{"formula": "Hg2Pt2Ga", "sg": "No. 15", "xc": "DFT (r2SCAN)", "volume [Å³/atom]": 19}
{"formula": "SbGaS2Se", "sg": "Cmc21", "xc": "MACE-MPA-0+D3(BJ) (machine-learned potential)", "energy of formation [eV/atom]": -0.5}
{"formula": "Sn2Ge2Pb3", "sg": "R3m", "xc": "PET-OMAD-S (machine-learned potential)", "energy of formation [eV/atom]": 0.2}
{"formula": "AgCuIn2S4", "sg": "No. 40", "xc": "DFT (r2SCAN)", "energy relative to the I-42m order [meV/atom]": 33.02}
{"formula": "Ca2RuPdZn", "sg": "No. 44", "xc": "SOGGA11", "volume [Å³/atom]": 22}
{"formula": "PdTaF6", "sg": "Fm-3m", "xc": "rMS-RPBEl", "density of states within about 0.2 eV of the Fermi level [states/eV per atom]": 1.075}
{"formula": "LaPt5", "sg": "No. 191", "xc": "PET-OMat-S (machine-learned potential)", "energy of formation [eV/atom]": -0.8}
{"formula": "Pt3Ni2CuAl6", "sg": "No. 65", "xc": "LAK", "remark": "doubtful: it includes the strain energy of another functional's geometry", "energy of formation [eV/atom]": -0.7}
{"formula": "mercury(II) bromide", "sg": "No. 36", "xc": "r2SCAN+D3(BJ)", "theoretical band gap [eV]": 2.6, "experiment": "optical gap = 3.6 eV (from a Tauc plot, at an unstated temperature, by diffuse reflectance)"}
{"formula": "Sr2Ca2AsBiO", "sg": "No. 107", "case": "+3% biaxial strain in the (110) plane, other dimensions held", "xc": "GLLB-SC", "theoretical smallest direct gap [eV]": 2.408}
{"formula": "Fe2PtPd3Rh2", "sg": "Pmmm", "xc": "DFT (r2SCAN)", "volume [Å³/atom]": 14}
{"formula": "H5PCl2", "sg": "No. 44", "xc": "HSE06+D3(BJ)", "theoretical band gap [eV]": 6.6}
{"formula": "GaAl2C", "sg": "No. 194", "xc": "rMS-RPBEl", "volume [Å³/atom]": 14}
{"formula": "trichromium dicarbide", "sg": "No. 63", "case": "+3% biaxial strain in the (001) plane, other dimensions held", "xc": "DFT (r2SCAN)", "mean distance to the nearest neighbour [Å]": 1.984, "shortest distance from Cr to its first shell of neighbours [Å]": 1.951, "longest distance from Cr to its first shell of neighbours [Å]": 2.201}
{"formula": "IF5", "sg": "Cmc21", "case": "+3% biaxial strain in the (001) plane, other dimensions held", "xc": "HSE06+D3", "mean distance to the nearest neighbour [Å]": 1.863, "shortest distance from F to its first shell of neighbours [Å]": 1.817, "longest distance from F to its first shell of neighbours [Å]": 1.911}
{"formula": "4H-germanium", "sg": "No. 194", "case": "+3% shear strain between [11-20] and [1-100]", "xc": "TPSS", "energy relative to the unstrained cell [meV/atom]": 3.060, "shear stress [GPa]": 1.380}